First-principles data

Crystal, Symmetry, Case, Functional, Remark, Result, measured
HfNbSn2S4Se4, P-1, -, r2SCAN, -, density of states N(E) averaged over approximately E_F ± 0.4 eV 0.233 states/eV per atom, -
Ti3MoSi2, Fmm2, -, PBEsol, without LO-TO splitting, highest Γ-point phonon frequency 466 cm^-1, -
Cs2PdH6, Fm-3m, -, PBEsol, -, ΔE_f -0.29 eV atom⁻¹, -
CsOsF6, #166, +2.4% [1-100]/[11-20] shear strain, PBEsol, -, net magnetic moment μ 0.38 μB/atom, -
Nb3Co2In3, #189, -, MACE-MPA-0 (machine-learned potential), -, Voigt–Reuss–Hill shear modulus 48.67 GPa; VRH-averaged elastic modulus E 130.9 GPa; c11 203.8 GPa; c12 119.0 GPa; c13 110.2 GPa; c33 183.9 GPa, -
PdPt2Pb2, R-3m, -, HSE06, -, incompressibility 108 GPa, -
LaLiSTe, R-3m, -, SevenNet-0 (machine-learned potential), -, atomic volume 27.7 Å³ per atom, -
LaTiAs, #129, -, r2SCAN, -, atomic volume 22.7 Å³ per atom, -
PdCuAl2, #123, -, r2SCAN, without LO-TO splitting, highest Γ-point phonon frequency 316 cm^-1, -
Nb2NiAl8, #123, -, PBEsol, -, density of states N(E) averaged over approximately E_F ± 0.4 eV 0.543 states/eV per atom; Voigt–Reuss–Hill shear modulus 70.12 GPa; VRH-averaged elastic modulus E 177.9 GPa; c11 213.8 GPa; c12 69.73 GPa; c13 97.72 GPa, -
CaLaNO, R3m, -, SCAN+rVV10, -, atomic volume 16.4 Å³ per atom, -
CuAl, Pmma, -, revTPSS, -, density of states N(E) averaged over approximately E_F ± 0.4 eV 0.220 states/eV per atom, -
Sc6TaSbO2, Fm-3m, -, LDA, -, atomic volume 16.3 Å³ per atom, -
HgInAlTe4, #82, -, PBEsol, doubtful, mean clamped-ion dielectric constant 10.85; average κ_L at room temperature 1.576 W/mK; lattice contribution to the thermal conductivity normal to the c axis at room temperature 1.525 W/mK; lattice thermal conductivity κ_L along c at room temperature 1.678 W/mK; directionally averaged lattice thermal conductivity at room temperature without isotope scattering 1.587 W/mK; n_∞ (orientational average) 3.293, -
AlP, #136, +1.5% equibiaxial strain in (100), rSCAN, -, atomic volume 21.7 Å³ per atom, -
Zr2PbAsTe2, #115, -, r²SCAN+D3(BJ), without LO-TO splitting, highest Γ-point phonon frequency 204 cm^-1, -
perovskite SrGeO3, -, -, PBEsol, -, theoretical band gap E_g 0.23 eV, band gap = 2.7 eV (cubic perovskite)
Sr3BiO, #221, -, PET-OMAD-S (machine-learned potential), -, incompressibility 38 GPa, -
Sn3Pb3S2Se4, #5, +1% equibiaxial strain in (010), r2SCAN, -, first-shell S bond distance (max.) 3.243 angstrom; lattice strain perpendicular to the (010) planes -0.856 %, -
Eu4SeTe3, #166, -, SevenNet-0 (machine-learned potential), -, Voigt–Reuss–Hill shear modulus 19.29 GPa; VRH-averaged elastic modulus E 48.54 GPa; c11 57.24 GPa; c12 18.92 GPa; c13 23.92 GPa; c33 52.78 GPa, -
Cd5SSe4, #160, -, r²SCAN-L, -, hole effective mass m_h* harmonically averaged over directions 0.252 m₀, -
Mg3BN3, #123, +2.4% axial strain in the [001] direction, PBEsol, -, elastic strain energy 4.571 meV/atom; uniaxial normal stress (compression negative) 5.790 GPa, -
RuCoGa2, #123, -, r2SCAN, -, atomic volume 12.6 Å³ per atom, -
MnWB4, #71, -, r²SCAN+rVV10, -, net magnetic moment μ 0.62 μB/atom, -
Hg4PbSe4Te, Imm2, -, HSE06, -, theoretical lowest direct band-gap energy E_dir 0.479 eV, -
InLa2, #63, -, HSE06, -, ΔE_f -0.43 eV atom⁻¹, -
InGaSSe, #156, +1.5% equibiaxial strain in (0001), LDA, -, atomic volume 24.3 Å³ per atom, -
Ac2O3, #164, under 12 GPa pressure, r2SCAN, without LO-TO splitting, highest Γ-point phonon frequency 449 cm^-1, -
Ca2Cu4Se3S, Cm, -, r²SCAN+rVV10, -, m_e* 0.17 m₀, -
V2Ru5Ir, Amm2, -, r2SCAN, -, density of states N(E) averaged over approximately E_F ± 0.2 eV 1.301 states/eV per atom, -
KNaTiF6, P312, +1% biaxial strain in the (10-10) plane, r2SCAN, -, softest optical mode frequency at q = 0 (negative if unstable) 57.35 cm^-1; mean clamped-ion dielectric constant 1.955; n_∞ (orientational average) 1.398, -
MgVRh2, P4/mmm, -, TM, -, ΔE_f -0.42 eV atom⁻¹, -